Simulation summary

- In5AlAs6 (R3): r2SCAN volume 27 Å³/atom
- ZrIrFe (Imma): r2SCAN volume 16 Å³/atom
- Sc6ON4 (C2/m): r2SCAN volume 12 Å³/atom
- Sr2Bi2O2Te3 (C2/m): r2SCAN volume 29 Å³/atom
- BaZnO2 (Pna21): PBEsol volume 17 Å³/atom; vs expt.: BaZnO2 (P3121): volume 16.84 Å³/atom (diffraction)
- Cs3Ag2Cl3Br2 (I4/mmm): r2SCAN volume 37 Å³/atom
- InGa4AlAs3N3 (P1): r2SCAN volume 17 Å³/atom
- phenacite-type Zn2GeO4: r2SCAN+D3(BJ) volume 13 Å³/atom; vs expt.: volume 13.41 Å³/atom (diffraction)
- NaO (P-6m2): OFR2 volume 12 Å³/atom; vs expt.: NaO (P-62m): volume 12.48 Å³/atom (diffraction)
- Ag2PdCoF6 (P-1): r2SCAN volume 13 Å³/atom
- Li2RhAl (F-43m): SCAN+rVV10 volume 13 Å³/atom; vs expt.: volume 13.57 Å³/atom (diffraction)
- Hf4Zr4CN (C2/m): HSE06 volume 19 Å³/atom
- Al2PAs (P-6m2): PBEsol volume 17 Å³/atom
- In3Te (Pnma): r2SCAN (remark: doubtful) volume 29 Å³/atom
- HfIr3 (Pm-3m): r2SCAN volume 15 Å³/atom; vs expt.: volume 15.23 Å³/atom (diffraction)
- Co2Rh3NiAl6 (Immm): PET-OMat-S (machine-learned potential) volume 13 Å³/atom
- Co2PdCuO (P4/mmm): PBEsol volume 11 Å³/atom
- Sc2Fe3Al (P63/mmc): r2SCAN (remark: doubtful) volume 15 Å³/atom
- Mg3PtPd (Cmcm): PET-MAD-S 1.6 (machine-learned potential) volume 17 Å³/atom
- Mn4Fe4Co (I4/mmm): MEAM (force field) volume 12 Å³/atom
- HfPt2Se4S2 (P1): rev-vdW-DF2 (remark: doubtful: the cells may differ in a second way, such as a distortion that only some of them made, so their differences needn't come from the stated change) volume 22 Å³/atom
- Co4Cu (R-3m): MEAM (force field) volume 11 Å³/atom
- Al3Ga3PAs5 (R3): r2SCAN volume 22 Å³/atom
- In6Al3GaP10 (C2): HSE06 volume 23 Å³/atom
- MgZn2Sn5O8 (Pmm2): r2SCAN+rVV10 volume 16 Å³/atom
- Au4Ag4Sn (I4/mmm): PBEsol volume 17 Å³/atom
- Hf6ZrTi2 (P6/mmm): PBEsol volume 21 Å³/atom
- Sr4PbS5 (I4/mmm): r2SCAN volume 27 Å³/atom
- 3R-NbSe2: r2SCAN+D3(BJ) volume 22 Å³/atom; vs expt.: volume 21.62 Å³/atom (diffraction)
- ZrSn3S8 (Cm): r2SCAN+D3(BJ) volume 23 Å³/atom
- Sc3AlN4 (P-43m): r2SCAN+rVV10 volume 13 Å³/atom
- Fe3PtAl4 (P4/mmm): PBEsol volume 12 Å³/atom